{"formula": "C8H6O4S2W", "sg": "P-1", "case": "at 2 GPa", "xc": "r²SCAN0", "calculated band gap [eV]": 3.19}
{"formula": "CaZnSeTe", "sg": "No. 160", "xc": "GW (G0W0@r²SCAN)", "calculated band gap [eV]": 1.42}
{"formula": "InGa₇Te₂Se₆", "sg": "No. 156", "case": "biaxial ε∥ = +2.4%, (0001) plane", "xc": "HSE06+D3", "remark": "doubtful: the cell may not be fully relaxed", "calculated band gap [eV]": 0.79}
{"formula": "ordered ZnS₀.₂₅Te₀.₇₅", "sg": "No. 160", "xc": "HSE06", "calculated band gap [eV]": 1.43}
{"formula": "LiNbOsSn", "sg": "No. 216", "xc": "HSE06", "calculated band gap [eV]": 0.95}
{"formula": "CsRbMgCrH6", "sg": "P3m1", "case": "spins alternating (10-10) planes", "xc": "HSE06", "calculated band gap [eV]": 2.15}
{"formula": "AlGa₃Sn₄S₄", "sg": "No. 6", "xc": "HSEsol", "calculated band gap [eV]": 0.00}
{"formula": "Sc₃Hf₂N₄", "sg": "No. 166", "case": "uniaxial strain ε = +1% along [0001]", "xc": "optB88-vdW", "calculated band gap [eV]": 0.00}
{"formula": "TaRuCo₂", "sg": "No. 123", "case": "uniaxial strain ε = -1.2% along [100]", "xc": "PBEsol", "calculated band gap [eV]": 0.00}
{"formula": "ordered Hf₀.₂₅Zr₀.₇₅O₂", "sg": "No. 1", "xc": "HSE06@PBE", "calculated band gap [eV]": 5.88}
{"formula": "Ba₃SnO₅", "sg": "No. 215", "xc": "LDA", "calculated band gap [eV]": 1.19}
{"formula": "B2 CoGa", "sg": "Pm-3m", "case": "-1.5% biaxial strain in the (111) plane", "xc": "PBEsol+DMFT", "calculated band gap [eV]": 0.00}
{"formula": "ordered GaP₀.₇₅As₀.₂₅", "sg": "No. 160", "xc": "HSE06", "calculated band gap [eV]": 2.05, "expt.": "GaP0.75As0.25 (alloy, F-43m): band gap 2.12 eV (300 K, indirect, single-crystal epitaxial film, optical measurement)"}
{"formula": "scandium oxyiodide", "sg": "No. 12", "case": "biaxial ε∥ = -1%, (100) plane", "xc": "r²SCANh", "calculated band gap [eV]": 2.97}
{"formula": "Tl₂SnF₂Cl₄", "sg": "No. 12", "case": "biaxial ε∥ = +1%, (001) plane", "xc": "r²SCAN+rVV10", "calculated band gap [eV]": 3.31}
{"formula": "RbIn₂TiCl₆", "sg": "No. 146", "case": "biaxial ε∥ = -0.75%, (0001) plane", "xc": "HSE06", "remark": "doubtful: the run may have ended in a false, metastable or unconverged electronic or spin state", "calculated band gap [eV]": 0.00}
{"formula": "K2MnS2", "sg": "Ibam", "case": "+0.75% uniaxial strain along [100]", "xc": "LAK", "calculated band gap [eV]": 2.19}
{"formula": "CuGaO2", "sg": "C2", "case": "C2 order", "xc": "PBEsol", "calculated band gap [eV]": 0.00, "expt.": "CuGaO2 (phase not stated): optical gap 3.6 eV (direct absorption edge, at F and L points)"}
{"formula": "ScIn₃C₃", "sg": "No. 194", "xc": "GW (G0W0@r²SCAN)", "calculated band gap [eV]": 0.99}
{"formula": "ScAgZn2", "sg": "Fm-3m", "xc": "r2SCAN", "calculated band gap [eV]": 0.00}
{"formula": "ScFeC2", "sg": "Amm2", "case": "+1.6% biaxial strain in the (001) plane", "xc": "PBEsol", "calculated band gap [eV]": 0.00}
{"formula": "PuRu2Si2", "sg": "Fmmm", "case": "+1.2% biaxial strain in the (001) plane", "xc": "PBEsol+SOC", "remark": "not the ground state", "calculated band gap [eV]": 0.00}
{"formula": "Ag₃BiO₄", "sg": "No. 39", "xc": "HSE06", "remark": "doubtful", "calculated band gap [eV]": 0.34}
{"formula": "CsCl-type cobalt monosilicide", "sg": "No. 221", "case": "antiferromagnetic order between adjacent (111) planes", "xc": "rVV10", "calculated band gap [eV]": 0.00}
{"formula": "Ru₇IrNi₂", "sg": "No. 156", "xc": "HSE06", "calculated band gap [eV]": 0.00}
{"formula": "Hf₄SnBN₄", "sg": "No. 87", "xc": "revTPSS", "calculated band gap [eV]": 0.00}
{"formula": "BaSrAgSb", "sg": "No. 216", "case": "lattice parameters set to BaSrAgBi values", "xc": "HSE06", "calculated band gap [eV]": 0.44}
{"formula": "Ta₃NbFe₄Co₄Ga₄", "sg": "No. 215", "case": "at 2 GPa", "xc": "PBEsol", "calculated band gap [eV]": 0.00}
{"formula": "Ti₂SiGeO₈", "sg": "No. 51", "case": "lattice parameters set to Sn₂SiGeO₈ values", "xc": "HSE06", "calculated band gap [eV]": 2.64}
{"formula": "CsAuSe2", "sg": "P4/mbm", "case": "at 2 GPa", "xc": "HSE12", "calculated band gap [eV]": 1.98}
{"formula": "scheelite-type lutetium orthovanadate", "xc": "DD-RSH-CAM", "calculated band gap [eV]": 5.55, "expt.": "LuVO4 (I41/amd): band gap 3.79 eV (normal-incidence reflectance maximum)"}
{"formula": "In₃AlGaP₂As₃", "sg": "No. 6", "xc": "Hartree-Fock", "calculated band gap [eV]": 6.68}